We ran BEEF-vdW on the Ir-In-Al compound Ir5InAl4 (P4/mmm) and found that its atomic volume is 14.5 Å3/atom.
When GaAl3P2Bi2 (R3m) (+1.5% biaxial strain in the (0001) plane) is calculated with r2SCAN (remark: without LO-TO splitting), the highest-frequency Γ mode without LO–TO splitting is 425 cm⁻¹.
We ran vdW-DF2 on Po3TeSe8 (P2/m) and found that its atomic volume is 33.1 Å3/atom.
When the Nb-Pt-In compound NbPtIn (F-43m) is calculated with PET-OMat-S (machine-learned potential), the speed of sound (longitudinal, polycrystalline) is 4.547 km s⁻¹, the aggregate shear-wave velocity VS is 2.313 km s⁻¹ and the θD^el is 281.1 K.
When the indium gallium aluminum phosphide InGa3Al2P6 (Cm) is calculated with PBEsol, the hole conductivity effective mass (directional harmonic mean) is 0.258 m0, the Hill shear modulus is 45.77 GPa, the Young's modulus (Voigt–Reuss–Hill average) is 115.7 GPa, the Poisson's ratio from the Hill-averaged bulk and shear moduli is 0.264 and the HV (empirical estimate) is 6.911 GPa.
When In4Ga2P5As (P3m1) is calculated with PET-OMat-S (machine-learned potential) (remark: without LO-TO splitting), the highest-frequency Γ mode without LO–TO splitting is 346 cm⁻¹.
When Ca4Mg2BiAsSb2 (Pm) is calculated with PBEsol, the effective mass of electrons is 0.30 m0.
We ran r2SCAN on the rubidium platinum fluoride RbPtF6 (R-3m) and found that its formation energy from the elements is -1.92 eV/atom.
When Pb3CdTe4 (Pmmm) (-2% biaxial strain in the (001) plane) is calculated with HISS+SOC, the average in-plane stress (σxx + σyy)/2 (tensile > 0) is -1.895 GPa.
When the Mg-Cu-Pd-Zn compound MgCuPdZn (F-43m) is calculated with rSCAN, the electronic DOS in a window of about ±0.2 eV centered on the Fermi energy is 0.311 states/eV per atom and the average vF is 11.09 10⁵ m/s.
We ran AM05 on the barium strontium silicide BaSrSi4 (F-43m) and found that its formation energy from the elements is -0.26 eV/atom.
When the Sc-Mn-Ru-Sn compound Sc2MnRu2Sn (C2/m) is calculated with r2SCAN, the atomic volume is 16.7 Å3/atom.
We ran r²SCAN+D3(BJ) on Nb2OSe3 (P3m1) and found that its formation energy from the elements is -1.24 eV/atom.
We ran PET-OMAD-S+D3(BJ) (machine-learned potential) on CsKAuSb (P21/m) (at 2 GPa) and found that its atomic volume is 30.6 Å3/atom.
When the strontium calcium zinc silicide SrCaZn2Si2 (P-3m1) is calculated with LDA, the atomic volume is 21.0 Å3/atom.
When BeZnSi2As4 (I-4) is calculated with r²SCAN+SOC, the formation energy from the elements is -0.28 eV/atom.
When GaAlNAs (P222_1) is calculated with PET-OMat-S (machine-learned potential) (remark: without LO-TO splitting), the highest-frequency Γ mode without LO–TO splitting is 520 cm⁻¹.
We ran r²SCAN+SOC on Ge2Sc (Fmmm) and found that its calculated bandgap is 0.00 eV. Measurements on Ge2Sc (ZrSi2 type) find a band gap of 0 eV (a metal, no gap).
We ran mBEEF on the titanium carbide Ti4C (Pm-3m) and found that its calculated bandgap is 0.00 eV.
We ran MACE-MPA-0 (machine-learned potential) on NbZr2SiC4 (P3m1) and found that its min. optical phonon freq. at Γ (imag. as negative) is 62.32 cm⁻¹.
When the zirconium selenide ZrSe2 (R-3m) (at the lattice parameters of ZrS2) is calculated with rVV10, the min. optical phonon freq. at Γ (imag. as negative) is 29.04 cm⁻¹.
We ran LDA on Cs2TeCl4I2 (I4/mmm) and found that its average ε∞ is 4.123, its long-wavelength index of refraction (isotropic average) is 2.030 and its refractive index difference ne − no is 0.311.
When the lithium vanadium fluoride LiVF6 (Fm-3m) is calculated with HSE06, the calculated bandgap is 5.03 eV.
We ran r2SCAN on the strontium aluminum oxide SrAl2O4 (Pnma) (at p = 5 GPa) and found that its static dielectric constant is 11.4.
When NaYO2 (P63/mmc) (+2% uniaxial strain along [11-20]) is calculated with TM, the atomic volume is 14.1 Å3/atom. As measured, unstrained NaYO2 (C2/c) has a volume of 13.62 Å³/atom (diffraction).
We ran DD-r²SCANH+SOC on Cs3Ag2Cl2Br3 (I4/mmm) (-2% uniaxial strain along [110]) and found that its calculated Eg (direct) is 5.635 eV.
We ran LDA on the strontium rhodium iron boride SrRhFeB2 (I-4m2) (remark: doubtful: it includes the strain energy of another functional's geometry) and found that its formation energy from the elements is -0.36 eV/atom.
We ran optB88-vdW on Ga4PSb3 (Cm) and found that its electronic DOS in a window of about ±0.2 eV centered on the Fermi energy is 0.038 states/eV per atom.
We ran HSE06 on the strontium chromium niobium oxide Sr2CrNbO6 (C2/m) (at p = 6 GPa) (remark: not the ground state) and found that its atomic volume is 11.8 Å3/atom.
When the Fe-Al compound Fe2Al3 (P-3m1) is calculated with HISS, the net magnetic moment μ is 0.00 μB/atom.
We ran r²SCAN+D3(BJ)-ATM on the scandium magnesium selenide Sc2MgSe4 (R3m) and found that its atomic volume is 25.9 Å3/atom.
We ran vdW-DF2 on Na2MgSiSe4 (I-42m) and found that its calculated Eg (direct) is 2.193 eV.